compound  space group  system  functional  remark  volume per atom [Å³/atom]  measured
Hg2Bi  Fd-3m  -  PET-OMat-S (machine-learned potential)  -  27.2  -
Pb3S2Se  Immm  -0.75% uniaxial strain along [100]  PET-MAD-S 1.6 (machine-learned potential)  -  27.6  -
silver monoiodide (AgI)  P6$_{3}$mc  initially P63mc  PET-MAD-S 1.6+D3(BJ) (machine-learned potential)  -  32.1  AgI (P6mm): volume = 34.45 Å³/atom (diffraction)
Mo-Co compound Mo$_{2}$Co  Fm$\bar{3}$m  -  PBE  not the ground state  15.7  -
Al$_{5}$BN$_{3}$P$_{3}$  Cm  3 GPa  PBEsol  -  13.5  -
Co-Ag-Cu compound Co$_{2}$AgCu$_{2}$  R$\bar{3}$m  -  MACE-MPA-0 (machine-learned potential)  -  12.9  -
Al2O3  Pnma  -  MACE-MPA-0 (machine-learned potential)  -  8.4  Al2O3 (R-3c): volume = 8.49 Å³/atom (diffraction)
B2AlP3  P3m1  -  PBEsol  -  14.1  -
CoPt2NiSi4  Pm  at 1.5 GPa  r²SCAN  -  13.3  -
half-Heusler yttrium platinum bismuth  -  [111] axis strained uniaxially by -1%  PET-MAD-S 1.6+D3(BJ) (machine-learned potential)  -  24.5  -
iridium gallium silicide (Ir$_{4}$Ga$_{3}$Si)  Im$\bar{3}$m  -  PBEsol  -  13.6  -
FeMgO2  C2/m  -  revPBE  not the ground state  10.1  -
hexagonal tungsten silicide  P6$_{2}$22  -  WC  -  13.4  WSi2 (I4/mmm): volume = 13.48 Å³/atom (diffraction)
Pb$_{3}$C$_{2}$Ge  Cmc2$_{1}$  -  PBEsol  -  21.8  -
cadmium zinc sulfide (Cd$_{2}$ZnS$_{3}$)  I$\bar{4}$m2  (001) plane strained biaxially by +3%  PBE  -  24.3  -
Ga5P3As2  R3m  +2.4% biaxial strain in the (0001) plane  GFN1-xTB (tight binding)  -  23.8  -